First-principles data

According to DFT-PBEsol, the neutral H interstitial (H_i) in tetragonal B2PAs [P-4m2] (simulation box of 32 atoms) has a calculated energy gap between occupied and unoccupied states of 0.000 eV.

According to DFT (r2SCAN), a neutral O vacancy (next to 1 Ta and 2 W) in TaWO4 [Cmmm] (24-atom cell) has a mean radial displacement of the defect's first coordination shell (positive outward) of -0.145 Å and a maximum host-atom displacement Δr_max of 0.231 Å.

At the DFT (r2SCAN) level, a neutral vanadium antisite on the Ta site in tetragonal TaVN [P4/nmm] (simulation box of 24 atoms) shows a mean radial displacement of the defect's first coordination shell (positive outward) of -0.015 Å and a maximum host-atom displacement Δr_max of 0.030 Å.

According to r2SCAN+D3(BJ), a neutral vacant La site (Va_La) (site 2 of 2) in monoclinic La3Al11 [C2/m] (supercell of 28 atoms, under lanthanum-rich conditions) (remark: doubtful: it includes the strain energy of another functional's geometry) has an E_form of 3.74 eV.

At the DFT-PBEsol level, the rhombohedral Li3Ga2(0001) surface [R-3m] (t_film = 4.6 Å) shows an avg. NN distance rNN of 2.597 Å, a slab thickness between the outermost nuclei of 4.000 Å and a minimum distance between any two atoms of 2.582 Å.

At the DFT-PBEsol level, the tetragonal ordered Zr0.5Ti0.5N(110) surface [P4/mmm] (t_film = 4.4 Å) shows a work function of 2.56 eV.

At the DFT-PBEsol level, Au shows a unit-cell parameter a of 4.076 Å, a crystallographic density Dx of 19.31 g/cm3, an avg. NN distance rNN of 2.882 Å and a minimum distance between any two atoms of 2.882 Å. When it is measured, a = 4.08 Å (fcc) and the density is 19.3 g/cm³ (fc cubic, 293 K).

At the HSE06@PBE level, the monoclinic ordered Ge0.5Si0.5O2(010) surface [P2_1/c] (t_film = 8.7 Å) shows an IP of 9.81 eV.

According to DFT-PBEsol, the C54 TiGe2(100) surface [Fddd] (t_film = 6.3 Å) has a density of states within about 0.2 eV of the Fermi energy of 0.859 states/eV per atom.

According to DFT-PBEsol, Cl substituting for S (Cl_S) in a sheet of WSSe (sublattice concentration 1/12) (remark: doubtful) has a work function of 3.72 eV.

At the r2SCAN+D4 level, a sheet of CdCl2 [R-3m] (2 layers) shows a cleavage energy Ecl of 0.16 J m-2.

At the PBE0@PBE level, a sheet of Bi2Sb2SeTe4S shows a calculated band gap of 1.71 eV.